monoclinic CoK2F2Br2 (No. 12), biaxial ε_∥ = +2%, (001) plane
functional: PBEsol+DMFT
calculated band gap: 4.73 eV

orthorhombic copper thiophosphate (Cu3PS4) (No. 31)
functional: r2SCAN+D4
calculated band gap: 1.39 eV

monoclinic Hg2Cd4S3TeSe2 (No. 8), biaxial ε_∥ = -3.6%, (001) plane
functional: HISS
calculated band gap: 0.88 eV

L10 PdAg (No. 123), 1/1 superlattice
functional: DFT-PBEsol
calculated band gap: 0.00 eV

Ga2AlNAs2 (I-4m2), at 5 GPa
functional: DFT-HSE06
calculated band gap: 0.82 eV

alpha-calcium, +1.5% uniaxial deformation along [111]
functional: DFT-HSE06
calculated band gap: 0.00 eV
measured: unstrained Ca (Fm-3m): band gap 0 eV (a metal, no gap)

SrCaNI (P-3m1), -1.5% biaxial strain in the (0001) plane, other dimensions held
functional: PBE0+SOC
calculated band gap: 3.73 eV

trigonal Sn3S2Se2Te2 (No. 156)
functional: r2SCAN+rVV10
calculated band gap: 0.00 eV

monoclinic BiSrS2Cl (No. 12)
functional: optB88-vdW
calculated band gap: 1.87 eV

orthorhombic ordered Cd0.8Hg0.2Se0.2Te0.8 (No. 44)
functional: DFT-HSE06
calculated band gap: 1.02 eV

orthorhombic RhRu2LaB2 (No. 65)
functional: M06-SX
calculated band gap: 0.00 eV

hexagonal SnSc2 (No. 194)
functional: WC
calculated band gap: 0.00 eV

infinite-layer CuCaO2, +1.6% equibiaxial strain in (110), other strain components zero
functional: MS2
calculated band gap: 0.00 eV
measured: unstrained CuCaO2 (P4/mmm): band gap 1.5 eV

monoclinic Sn2Au2Ba (No. 11)
functional: HSE03+SOC
calculated band gap: 0.00 eV

WTiMo2S8 (P-6m2)
functional: DFT-r2SCAN
calculated band gap: 0.00 eV

tetragonal PbLi2GeS4 (No. 121)
functional: DFT-HSE06
calculated band gap: 3.05 eV
measured: band gap 2.41 eV

hexagonal Zn4ScLa (No. 191)
functional: HSE12+SOC
calculated band gap: 0.00 eV

orthorhombic MnSr2O3 (No. 71), -0.5% uniaxial deformation along [010]
functional: DFT-PBEsol
calculated band gap: 0.00 eV

tetragonal HgLaSi (No. 109)
functional: r2SCAN+SOC
calculated band gap: 0.00 eV

trigonal ordered Ga0.5Al0.5P0.75Sb0.25 (No. 156)
functional: r2SCAN+SOC
calculated band gap: 0.00 eV

triclinic RuCa4N4 (No. 2)
functional: DFT-r2SCAN
remark: doubtful: the gap is so narrow that the bands may be crossed or inverted
calculated band gap: 0.09 eV

C2HgN2Se2 (P21/c)
functional: MN12-SX
calculated band gap: 3.32 eV

trigonal Al3In3NP5 (No. 156)
functional: N12
calculated band gap: 0.00 eV

orthorhombic cuprous oxide (Cu2O) (No. 63)
functional: DFT-HSE06
calculated band gap: 1.90 eV
measured: Cu2O (phase not stated): band gap 2.17 eV (yellow series, forbidden transition)

half-Heusler TiIrAs (F-43m), -0.5% biaxial strain in the (001) plane
functional: TASK
calculated band gap: 1.29 eV

trigonal ordered In0.125Ga0.875Se0.75S0.25 (No. 156), at 1 GPa
functional: HSE06+D3(BJ)
calculated band gap: 1.79 eV

tetragonal InY2MgO (No. 123)
functional: DFT-HSE06
calculated band gap: 0.00 eV

orthorhombic GaCuSeTe (No. 24)
functional: DFT-r2SCAN
calculated band gap: 0.54 eV
measured: GaCuSeTe (I-42d): band gap 1.4 eV (film, optical transmittance and reflectance)

hcp Ag (P63/mmc), +2.25% shear strain between [0001] and [11-20]
functional: DFT-r2SCAN
calculated band gap: 0.00 eV
measured: unstrained Ag (Fm-3m): band gap 0 eV (a metal, no gap)

orthorhombic Pt2YLa (No. 38), biaxial ε_∥ = +0.8%, (001) plane
functional: DFT-HSE06
calculated band gap: 0.00 eV

tetragonal AuTiHf (No. 129)
functional: DFT-PBEsol
calculated band gap: 0.00 eV

tetragonal AgCsSi2 (No. 131)
functional: Hartree-Fock
calculated band gap: 5.42 eV